DFT results

W3ZrS4Se4 [P-6m2, No. 187], (0001) plane strained biaxially by +2.4% / DFT (PBEsol) / density of states within about 0.4 eV of the Fermi energy: 0.189 states/eV per atom
gallium nitride (GaN) / DFT-LDA (remark: without LO-TO splitting) / highest optical phonon frequency at Γ: 698 cm-1 [lab value: highest zone-centre phonon = 692 cm⁻¹ (300 K, inelastic x-ray scattering)]
barium germanate (BaGeO3) [P6_3/mmc, No. 194] / DFT-LDA (remark: doubtful: it includes the strain energy of another functional's geometry) / enthalpy of formation: -2.51 eV/atom
hexagonal La2O2S [P-3m1], -1.2% biaxial strain in the (10-10) plane / DFT (PBEsol) / V/N: 18.9 Å3/atom [lab value: unstrained La2O2S (P-3m1): volume = 19.70 Å³/atom (diffraction)]
α-cesium chloride [Pm-3m, No. 221] / DFT (PBEsol) (remark: without LO-TO splitting) / highest optical phonon frequency at Γ: 93 cm-1 [lab value: CsCl (Pm-3m): highest zone-centre phonon = 101 cm⁻¹ (film, far-infrared transmission)]
As [Pm-3m] / DFT-LDA / single-crystal elastic constant C44: 23.99 GPa / Poisson's ratio from the Hill-averaged bulk and shear moduli: 0.298 / longitudinal sound velocity v_l (polycrystalline): 4.790 km s⁻¹ / polycrystalline shear wave velocity: 2.568 km s⁻¹ / θ_D from elastic constants: 315.3 K [lab value: As (R-3m): Debye temperature = 282 K (compiled low-temperature limit)]
gallium phosphide (GaP) [I-4m2, No. 119] / PET-MAD-S 1.6 (machine-learned potential) / enthalpy of formation: 0.07 eV/atom [lab value: GaP (sphalerite, F-43m): formation enthalpy = -24.4 kcal/mol (298 K, dissociation pressure)]
Na5Cl4Br [R-3m], +2.4% biaxial strain in the (0001) plane / PET-MAD-S 1.6+D3(BJ) (machine-learned potential) / E(ε) − E(0): 3.366 meV per atom / direction-averaged in-plane stress σ_ip (positive for tension): 0.969 GPa
melonite (nickel ditelluride), biaxially strained by +2% in the (0001) plane, cell otherwise fixed / DFT-LDA / lowest ω_opt(Γ) (< 0 if imaginary): 79.39 cm-1
Na2TaNbO6 [R3, No. 146] / DFT (PBE) / calculated band gap: 2.80 eV
LaYCo4P4 [C2/m] / SevenNet-0 (machine-learned potential) / VRH shear modulus G: 46.60 GPa / Hill Young's modulus E_H: 123.7 GPa / Poisson's ratio from the Hill-averaged bulk and shear moduli: 0.327 / longitudinal sound velocity v_l (polycrystalline): 5.226 km s⁻¹ / polycrystalline shear wave velocity: 2.649 km s⁻¹ / θ_D from elastic constants: 360.9 K
In5P3As2 [Imm2] / DFT (PBEsol) (remark: without LO-TO splitting) / highest optical phonon frequency at Γ: 328 cm-1